Calculated properties

compound; space group; case; theory; result; observed
La2Y2In2O; I4/mmm; -; DFT-r2SCAN; "lattice constant a 4.740 Å; lattice constant c 17.13 Å; density 6.052 g/cm³; mean distance to the nearest neighbour 2.775 Å"; -
monoclinic TiZn2Al5; C2/m, no. 12; -; DFT-r2SCAN; "lattice constant a 16.93 Å; lattice constant b 3.866 Å; lattice constant c 3.895 Å; density 4.109 g/cm³; mean distance to the nearest neighbour 2.631 Å; β of the conventional cell 96.32 °"; -
trigonal ZrSn3S5Te3; P3m1, no. 156; -; r²SCAN+D3(BJ); "lattice constant a 3.802 Å; lattice constant c 25.20 Å; density 5.213 g/cm³; mean distance to the nearest neighbour 2.675 Å; shortest distance from Zr to its first shell of neighbours 2.552 Å; longest distance from Zr to its first shell of neighbours 2.552 Å"; -
rhombohedral yttrium oxyiodide (YOI); R-3m, no. 166; -1.2% (0001) biaxial strain; r²SCAN+D3(BJ); "lattice constant a 3.857 Å; lattice constant c 32.20 Å; density 5.567 g/cm³; mean distance to the nearest neighbour 2.551 Å; shortest distance from I to its first shell of neighbours 3.120 Å; longest distance from I to its first shell of neighbours 3.120 Å"; -
trigonal plutonium sesquioxide (Pu2O3); P-3m1, no. 164; -; DFT-PBEsol; "lattice constant a 3.723 Å; lattice constant c 5.834 Å; density 12.71 g/cm³; mean distance to the nearest neighbour 2.318 Å; shortest distance from O to its first shell of neighbours 2.255 Å; longest distance from O to its first shell of neighbours 2.570 Å"; a = 3.841, c = 5.958 Å (β, hexagonal), density = 11.789 g/cm³ (β, hexagonal, X-ray density for Pu atomic weight 244)
ZnV2O4; I41/amd; -; DFT-PBEsol; "lattice constant a 5.848 Å; lattice constant c 8.394 Å; density 5.350 g/cm³; mean distance to the nearest neighbour 1.953 Å; shortest distance from V to its first shell of neighbours 1.994 Å; longest distance from V to its first shell of neighbours 2.019 Å"; "a = 5.953, c = 8.374 Å (1.8 K, neutron powder diffraction); ZnV2O4 (spinel, Fd-3m): density = 5.16 g/cm³ (X-ray density)"
rhombohedral Fe2Co2Pd3; R3m, no. 160; -; DFT-PBEsol; "lattice constant a 2.668 Å; lattice constant c 43.42 Å; density 10.21 g/cm³; mean distance to the nearest neighbour 2.485 Å"; -
monoclinic ThZrTiO6; Cm, no. 8; under uniaxial strain of -1.6% in the [100] direction; DFT-HSE06; "lattice constant a 10.09 Å; lattice constant b 3.901 Å; lattice constant c 7.127 Å; density 6.314 g/cm³; mean distance to the nearest neighbour 1.987 Å; shortest distance from Th to its first shell of neighbours 2.302 Å"; -
monoclinic C4H9Cl2F3O3PSSb; P2_1/c, no. 14; -; r²SCAN+D3(BJ); "lattice constant a 10.58 Å; lattice constant c 12.10 Å; density 2.177 g/cm³; mean distance to the nearest neighbour 1.383 Å; β of the conventional cell 114.4 °"; -
InGa3N2As2; R3m; at 8 GPa; DFT-r2SCAN; "lattice constant a 3.546 Å; lattice constant c 36.55 Å; density 6.280 g/cm³; mean distance to the nearest neighbour 2.136 Å"; -
α-cesium perrhenate; I4_1/amd, no. 141; P = 6 GPa; DFT-PBEsol; "lattice constant a 5.466 Å; lattice constant c 14.09 Å; density 6.043 g/cm³; shortest distance from Cs to its first shell of neighbours 2.863 Å; longest distance from Cs to its first shell of neighbours 2.863 Å; change in volume -17.07 %"; CsReO4 (orthorhombic H0_4, Pnma) at ambient pressure: density = 4.99 g/cm³
orthorhombic Ag2HgSnSe4; Pmn2_1, no. 31; -; DFT-r2SCAN; "lattice constant a 8.472 Å; lattice constant b 7.498 Å; lattice constant c 7.103 Å; density 6.263 g/cm³; mean distance to the nearest neighbour 2.589 Å"; a = 8.461, b = 7.34, c = 6.99 Å (diffraction, on the paper's own axes), density = 6.523 g/cm³ (orthorhombic, calculated from X-ray data)